First-principles data

Calculations on Li1 S3 V1 (space group R3c, no. 161) with DFT-PBE yield an effective mass of electrons of 1.34 m0.
Calculations on Na5AlSe2S2 (space group P21) with HSE06@PBE yield a theoretical Eg^dir of 3.420 eV.
With PET-OMat-S (machine-learned potential), we obtain for Mo2 N4 Nb1 Zr1 (space group P2/m, no. 10) (remark: without LO-TO splitting) a top zone-centre optical mode of 565 1/cm.
Calculations on alpha-Ga (under an applied pressure of 8 GPa) with DFT-PBE yield a lowest optical phonon frequency at Γ (imaginary shown as negative) of 78.18 1/cm.
With DFT (LDA), we obtain for rock-salt KCl (space group Fm-3m) (remark: without LO-TO splitting) a top zone-centre optical mode of 163 1/cm. As measured, KCl (Fm-3m) has a highest zone-centre phonon of 145.4 cm⁻¹.
Calculations on 2H-WS2 (space group P63/mmc) (at 1 GPa) with DFT-PBEsol yield a theoretical Eg^dir of 1.806 eV. In experiments on WS2 (P63/mmc) at ambient pressure, the smallest direct gap is 1.97 eV (spectroscopic ellipsometry).
With DFT-PBEsol, we obtain for Ge2 Re1 (space group C2/m, no. 12) a shortest interatomic distance involving Re of 2.551 Å.
With DFT-PBEsol, we obtain for As1 Cu1 Mn2 Se4 (space group Cm, no. 8) ((001) biaxial strain, ε = -1%) a max. atomic spin moment ms of 3.873 μ_B, an E(ε) − E(0) of 0.950 meV atom⁻¹ and a direction-averaged in-plane stress σip (positive for tension) of -0.618 GPa.
Calculations on Ge1 O4 Zr1 (space group Cmmm, no. 65) with MACE-MPA-0 (machine-learned potential) yield a polycrystalline shear modulus in the Voigt-Reuss-Hill approximation of 96.33 GPa, a Young's modulus (Voigt–Reuss–Hill average) of 248.4 GPa, a Poisson's ratio νH in the Hill approximation of 0.289, a longitudinal wave velocity of the polycrystalline aggregate of 7.707 km s⁻¹, an aggregate shear-wave velocity VS of 4.197 km s⁻¹ and a Debye temperature (elastic) of 617.0 K.
Calculations on Lu2YAl3O9 (space group Cmmm) with DFT-PBE yield an E_f of -3.16 eV per atom.
With rigid-ion Morse (force field), we obtain for Mg1 O3 Zn2 (space group P-3m1, no. 164) an energy measured from that of the C2/m ordering with an unlike-pair fraction of 50% of -0.743 meV atom⁻¹.
Calculations on Cl6 K2 Ta1 (space group Fm-3m, no. 225) with DFT-PBEsol yield a density of electronic states g(E) within roughly 0.2 eV on either side of the Fermi level of 0.796 states/eV per atom.